Calculations on CoPdAgIn [Pmmm] (+3% shear strain between [001] and [010]) with CHGNet 0.3.0 (machine-learned potential) (remark: doubtful: it relaxed to a cell whose proportions differ from the given one's by over 8%; without LO-TO splitting) yield a maximum zone-center phonon frequency (no LO-TO splitting) of 200 cm^-1.
Calculations on Zr2CSn MAX phase with GGA-PBEsol yield an E_form of -0.9 eV atom⁻¹.
Calculations on IrCoGeSi [Pmn2_1] with GGA-PBEsol yield an average DOS within approximately ±0.2 eV of the Fermi level of 0.539 states/eV per atom.
With r²SCAN+D3(BJ), we obtain for In2Ga2Te3Se3 [Cm] an average distance from Se to the nearest atom of 2.473 angstrom and an average distance from Te to the nearest atom of 2.595 angstrom.
With r2SCAN meta-GGA, we obtain for LaTiZnGe2 [I-4m2] an average DOS within approximately ±0.2 eV of the Fermi level of 0.400 states/eV per atom, a spin polarization ratio near the Fermi energy of 40.33 %, a maximum spin magnetic moment on a single atom of 0.454 Bohr magnetons, a direction-averaged Drude plasma frequency of 2.249 eV, an in-plane Drude plasma frequency of 2.241 eV and a c-axis unscreened plasma energy of 2.266 eV.
With GGA-PBEsol, we obtain for PbO2 [C2/m] (at 6 GPa) a mean atomic volume of 13 Å^3/atom. In the lab, PbO2 (P42/mnm) at ambient pressure shows a volume of 13.87 Å³/atom (diffraction).
With HSE06 hybrid DFT, we obtain for Cu2Co2PtNi [P4/mmm] a mean atomic volume of 13 Å^3/atom.
With HSE06 hybrid DFT, we obtain for Rh7Ga [Fm-3m] (+2.4% uniaxial strain along [001], other dimensions held) a calculated E_gap of 0.0 eV.
With HISS, we obtain for MgAlGaO4 [Imma] a calculated lowest direct band-gap energy E_dir of 6.444 eV.
With HSE06 hybrid DFT, we obtain for ZrSnO4 [C2/m] a mean atomic volume of 14 Å^3/atom.
With r2SCAN meta-GGA, we obtain for ordered Zn0.5Cd0.5At2 [P222_1] (remark: without LO-TO splitting) a maximum zone-center phonon frequency (no LO-TO splitting) of 169 cm^-1.
With DFT-LDA, we obtain for Nb3ReS8 [R3m] an E_form of -1.2 eV atom⁻¹.
With r²SCAN+rVV10, we obtain for PtSiO3 [C2/m] a mean bond length at the O site for 2-fold coordination of 1.783 angstrom.
Calculations on Ir6Cu3MgZn2 [Cmm2] with r2SCAN meta-GGA yield a mean bond length at the Mg site for 12-fold coordination of 2.715 angstrom.
Calculations on CoPtAl2 [Pmc2_1] with r²SCAN+rVV10 (remark: doubtful: the cell's symmetry or starting geometry may have kept it from a lower structure) yield an E_form of -0.6 eV atom⁻¹.
With PET-OMat-S (machine-learned potential), we obtain for MnAl5 [P-62m] (+1% biaxial strain in the (0001) plane) a lowest optical-branch frequency at the BZ center (negative for an imaginary mode) of 129.4 cm^-1.
With rSCAN, we obtain for NaCaAlH6 [F-43m] a mean atomic volume of 10 Å^3/atom.
Calculations on Ti2MoB2 [P4/mbm] with HSE06 hybrid DFT (remark: without LO-TO splitting) yield a maximum zone-center phonon frequency (no LO-TO splitting) of 700 cm^-1.
Calculations on WV3C4 [Pmm2] with GGA-PBEsol yield an E_form of -0.2 eV atom⁻¹.
With SevenNet-l3i5 (machine-learned potential), we obtain for MgRhN [P4/mmm] a largest normal-mode wavenumber at the simulation cell's Brillouin-zone center of 532.9 cm^-1.
Calculations on BaSrMgAs2 [Cm] with MN15-L yield a directionally averaged hole effective mass (harmonic mean) of 0.542 m0.
With PET-MAD-S 1.6 (machine-learned potential), we obtain for NH4At [Imm2] (-2% biaxial strain in the (001) plane) a strain energy of 0.777 meV atom⁻¹ and an avg. in-plane stress (+ = tension) of -0.351 GPa.
Calculations on NbCo2Cu [Fm-3m] (-1.5% biaxial strain in the (001) plane) with GGA-PBEsol yield a mean atomic volume of 12 Å^3/atom.
Calculations on Y2Fe2CSi2 [C2/m] with r2SCAN meta-GGA yield an average DOS within approximately ±0.2 eV of the Fermi level of 0.430 states/eV per atom.